DFT results

Calculations on TbAl<sub>2</sub>Si<sub>2</sub> (P-3m1) with GGA-PBEsol yield an enthalpy of formation of -0.41 eV per atom. With HISS, we obtain for NaLi3NpO5 (Cm) a magnetic moment per atom of 0.10 μB/atom. Calculations on LaPtAl (001) (Pnma) (3.9 Å slab) with r²SCAN yield a density of electronic states g(E) within roughly 0.2 eV on either side of the Fermi level of 0.749 states/eV per atom. Calculations on Sr2PbSnO (P4/mmm) with r²SCAN+rVV10 (remark: doubtful: it includes the strain energy of another functional's geometry) yield an enthalpy of formation of -1.37 eV per atom. Calculations on V<sub>2</sub>WFe (110) (Fm-3m) (4.2 Å slab) with r²SCAN+rVV10 (remark: doubtful: a missing or small moment may come from starting with too little spin, or none) yield a work function Φ of 4.65 eV. Calculations on a neutral silicon vacancy defect (Vac<sub>Si</sub>) (next to 9 Mo and 1 Ni) in Mo<sub>9</sub>NiSi<sub>6</sub> (C2) (32-atom supercell, referenced to the pure elements) with HSE (remark: doubtful: it includes the strain energy of another functional's geometry) yield an energy of formation of 3.47 eV. Calculations on Li<sub>3</sub>AlGa<sub>2</sub>O<sub>6</sub> (C2/m) with GGA-PBEsol yield a static k value of 14.4. With r²SCAN, we obtain for the (100) surface of Ag2S3 (Fdd2) (12.0 Å film) a nearest-neighbor distance averaged over all atoms of 2.221 angstrom, a film thickness measured between the outermost atomic centers of 11.62 angstrom and a closest atom–atom distance of 2.034 angstrom. With HSE, we obtain for TaMo (P4mm) a density of electronic states g(E) within roughly 0.2 eV on either side of the Fermi level of 0.552 states/eV per atom. Calculations on a zinc dopant on a cadmium site (Zn<sub>Cd</sub>) in CuCd<sub>2</sub>GaTe<sub>4</sub> (I-42m) (1 out of 8) with vdW-DF2 (remark: doubtful: it includes the strain energy of another functional's geometry) yield a substitution energy E<sub>sub</sub> of -0.14 eV. With GGA-PBEsol, we obtain for a neutral cobalt antisite on the tantalum site (Co<sub>Ta</sub>) (site 2 of 2) in Ta<sub>3</sub>NbCo<sub>12</sub> (P-6m2) (supercell of 48 atoms) an average outward movement of the atoms coordinating the defect site of -0.073 angstrom and a maximum displacement of a host atom from its unrelaxed position of 0.095 angstrom. With PET-OMat-S (machine-learned potential), we obtain for YbVO<sub>4</sub> (I4<sub>1</sub>/amd) a volume per atom of 13.2 Å^3/atom. Experimentally, it has a volume of 12.87 Å³/atom (diffraction).